Sn₂Zn₃O₅ (R3m) was studied in DFT (PBEsol) (remark: without LO-TO splitting), where its ω_max(Γ) equals 526 cm^-1.

Cd₂ZnSe₂Te (P3m1) was studied in DFT (PBEsol) (remark: without LO-TO splitting), where its ω_max(Γ) equals 216 cm^-1.

Within LAK, L12 Pt3Ag (Pm-3m) (+0.8% uniaxial strain along [001]) is found to have a Fermi-surface average of v_F of 4.066 10⁵ m/s, a ΔE vs. the undeformed cell of 0.265 meV per atom and a longitudinal stress in uniaxial tension (+) or compression (−) of 0.645 GPa.

Within DFT (r2SCAN), LaPtSb (Cmcm) is found to have a density of states N(E) averaged over approximately E_F ± 0.4 eV of 0.383 states/eV per atom and a Γ-point frequency of the computational cell's topmost phonon branch of 193.3 cm^-1.

V₅Ni (Cmmm) (pressure: 4.5 GPa) was studied in PET-OMat-S (machine-learned potential), where its frequency of the lowest Γ-point optical mode (negative values denote imaginary frequencies) equals 148.1 cm^-1.

Within hybrid DFT (HSE06), NaSr₂AcTe₃Se (Pm) is found to have a density of 5.207 g/cm^3, an average nearest-neighbor distance of 3.228 Å, a lattice parameter a of 8.033 Å, a unit cell dimension b of 4.638 Å, a lattice parameter c of 8.074 Å and a lattice angle β of the conventional cell of 109.9 degrees.

Within hybrid DFT (HSE06), Cd2HgZnSe4 (Cm) (remark: without LO-TO splitting) is found to have an ω_max(Γ) of 202 cm^-1.

LiCu2BiS4 (I-42m) (-1.5% biaxial strain in the (001) plane) was studied in r²SCAN+SOC, where its density of states N(E) averaged over approximately E_F ± 0.2 eV equals 0.434 states/eV per atom, its ΔE vs. the undeformed cell equals 1.831 meV per atom and its average in-plane stress (tensile positive) equals -0.830 GPa.

Within MACE-MPA-0 (machine-learned potential), Hf5Ru3 (P4/mmm) is found to have a frequency of the lowest Γ-point optical mode (negative values denote imaginary frequencies) of 43.16 cm^-1.

Within PET-OMat-S (machine-learned potential), α-NbPd₃ ((110) biaxial strain, ε = -1.5%) is found to have a volume per atom of 15.4 Å^3/atom. In the lab, unstrained NbPd3 (I4/mmm) shows a volume of 14.90 Å³/atom (diffraction).

clausthalite (lead(II) selenide) (-3.6% [111] uniaxial strain, lateral dimensions fixed) was studied in hybrid DFT (HSE06), where its average nearest-neighbor distance equals 3.049 Å, its d_min(Pb–first shell) equals 3.049 Å and its longest Pb bond length in the first coordination shell equals 3.049 Å.

ordered Ba₀.₅Sr₁.₅SnS₄ (C2) was studied in DFT (PBEsol), where its formation enthalpy equals -1.46 eV per atom.

Sc₃RuGaAl₂Ge₂ (Amm2) was studied in DFT (PBEsol) (remark: doubtful), where its room-temperature resistivity equals 46.1 micro-ohm cm.

Within DFT (PBEsol), Ge7SSe5Te (R3m) (remark: without LO-TO splitting) is found to have an ω_max(Γ) of 236 cm^-1.

Within r²SCAN+SOC, ScZrRuCo (F-43m) (keeping the ScZrRuIr lattice) (remark: doubtful: the cells may be in different spin or electronic states, so their differences needn't come from the stated change) is found to have a density of states N(E) averaged over approximately E_F ± 0.2 eV of 0.388 states/eV per atom.

Within BLYP, double perovskite barium lutetium tantalate is found to have a computed band-gap energy of 3.50 eV.

Within DFT (PBEsol), ordered In₀.₅Al₀.₂₅Ga₀.₂₅Te (I-42m) is found to have a density of 6.048 g/cm^3, an average nearest-neighbor distance of 2.820 Å, a lattice parameter a of 8.300 Å, a lattice parameter c of 6.670 Å and a ⟨d_NN⟩ (Te site, 2-fold coordination) of 2.650 Å.

Within DFT (PBEsol), ZrGaAl₂ (I4/mmm) is found to have a lattice parameter a of 3.894 Å, a lattice parameter c of 9.081 Å, a density of 5.184 g/cm^3 and an average nearest-neighbor distance of 2.753 Å.

Within DFT (r2SCAN), ordered Mg₀.₂Cd₀.₄Zn₀.₄O (R3m) is found to have a formation enthalpy of -1.64 eV per atom.

Within DFT (PBEsol), LaYPdGa (Amm2) is found to have a volume per atom of 24.1 Å^3/atom.

ordered InTa₀.₅Nb₀.₅O₄ (P2) was studied in N12 (remark: doubtful: it includes the strain energy of another functional's geometry), where its formation enthalpy equals -2.29 eV per atom.

Within DFT (r2SCAN), ordered Sc₀.₆₂₅Ga₀.₃₇₅N (Pmmm) is found to have a formation enthalpy of -1.37 eV per atom.

Within DFT (r2SCAN), Hg₂CuSbS₄ (I-42m) is found to have an average electron effective mass of 0.46 mₑ.

Within PET-OMat-S (machine-learned potential), Cs3NaMoWO8 (P3m1) is found to have a frequency of the lowest Γ-point optical mode (negative values denote imaginary frequencies) of 25.34 cm^-1.